Calculated properties

According to revPBE0, S substituting for O (3-fold site) in orthorhombic CuGeO3 in #51 (substitution level 1/18) (remark: not the ground state) has a calculated widest gap near the Fermi level of 3.587 eV, a calculated gap between filled and empty levels of 3.587 eV, a net spin moment of the cell of 5.996 μB and a largest spin moment on one atom of 0.763 μB. In the lab, undoped CuGeO3 (orthorhombic chain germanate, Pmma) shows a band gap of 3.5 eV (optical absorption). At the HSE06 level, rhombohedral RhCo2NiAl4 in #166 shows a net moment of 0.3 μB per atom. At the LDA level, tetragonal Cu2Ag4ZnO8 in #139 (remark: doubtful: it includes the strain energy of another functional's geometry) shows an energy of formation of -0.6 eV per atom. According to r2SCAN, Nb substituting for Sc (site 1 of 3) in monoclinic Sc3Zr in #12 (substitution level 1/24) has a density of states within about 0.4 eV of the Fermi level of 1.438 states/eV per atom. According to r2SCAN+D3(BJ), tetragonal SrMg2PtSi in #107 has a volume of 22 Å³ per atom. According to PET-MAD-S 1.6 (machine-learned potential), orthorhombic Ti2BN in #63 has a volume of 10 Å³ per atom. At the HSE06 level, a neutral vacancy on the Au sublattice (14-fold site) in rhombohedral Au3AgZn4 in #166 (32-atom cell, chemical potentials of the pure elements) (remark: doubtful: it includes the strain energy of another functional's geometry) shows a defect formation energy of 0.9 eV. At the r2SCAN level, a (001) slab of Ti2Co7 (thickness ~12 Å, Ni replacing the outermost Co atoms) (remark: doubtful) shows a work function of 4.7 eV. According to r2SCAN, a neutral Zn-on-Hg antisite (site 1 of 2) in rhombohedral ordered Hg0.25Zn0.75S in #160 (48-atom cell, chemical potentials of the pure elements) has a defect formation energy of -1.8 eV. At the PBEsol level, a neutral Bi-on-Yb antisite in tetragonal YbBi2O4Br in #123 (32-atom cell, chemical potentials of the pure elements) (remark: doubtful: the result may have an error that comes from the set-up or the analysis) shows a defect formation energy of 2.5 eV. According to PET-OMat-S (machine-learned potential), a neutral Mn-on-Cr antisite in rhombohedral Mn2Cr3AlS8 in #166 (28-atom cell, chemical potentials of the pure elements) has a defect formation energy of 0.5 eV. At the HSE06 level, a neutral Si-on-Sb antisite in orthorhombic Sc5Si2Sb in #69 (32-atom cell, chemical potentials of the pure elements) (remark: doubtful: it includes the strain energy of another functional's geometry) shows a defect formation energy of 0.7 eV. At the vdW-DF3-opt1 level, the (110) surface plane of tetragonal Hf2Ru in #123 (slab thickness = 6.8 Å) shows a density of states within about 0.2 eV of the Fermi level of 0.865 states/eV per atom. According to HSE06, rhombohedral Ta2VMo3 in #166 (remark: doubtful: it includes the strain energy of another functional's geometry) has an energy of mixing from TaV2 and TaMo2 in the Fd-3m structure of -79.15 meV/atom. At the LDA level, the (10-11) surface plane of rhombohedral Ta3In2Se6 in #155 (slab thickness = 5.0 Å) shows a density of states within about 0.2 eV of the Fermi level of 0.380 states/eV per atom. At the LDA level, the (001) surface plane of monoclinic Bi2Te2Se in #11 (slab thickness = 11.9 Å) shows an electron affinity of 4.3 eV. According to PET-OMat-S (machine-learned potential), a neutral vacancy on the Se sublattice in tetragonal NaAlSe2 in #122 (32-atom cell, chemical potentials of the pure elements) has a defect formation energy of 2.9 eV. According to r2SCAN, tetragonal TaCo3 in #139 has a net moment of 0.7 μB per atom. At the PBEsol level, a neutral Mg vacancy in SrMg2Sn4 in P-1 (28-atom cell, from the pure elements) shows a defect formation energy of 0.6 eV. According to PET-OMat-S (machine-learned potential), triclinic Hf9Zr3N5F in #1 (two widely spaced dopants) has an interaction energy of the pair (negative for attraction) of -0.055 eV. According to r2SCAN, the (11-20) surface plane of trigonal Nb3MoAl2C2 in #156 (slab thickness = 4.6 Å) has a density of states within about 0.2 eV of the Fermi level of 0.436 states/eV per atom. According to AM05, the neutral H interstitial in monoclinic Ag5Cu6Al in #8 (36-atom supercell) has a density of states within about 0.4 eV of the Fermi level of 0.267 states/eV per atom. According to MACE-MPA-0 (machine-learned potential), tetragonal CrMnAl in #107 has a bulk modulus of 150 GPa. At the rVV10 level, monoclinic ordered W0.5Mo0.5S0.5Se1.5 in #10 shows a hole mass (harmonic mean over directions) of 0.974 m_e, a shear modulus (Hill average) of 32.92 GPa, a Young's modulus (Hill average) of 81.51 GPa and a Poisson's ratio (Hill average) of 0.238.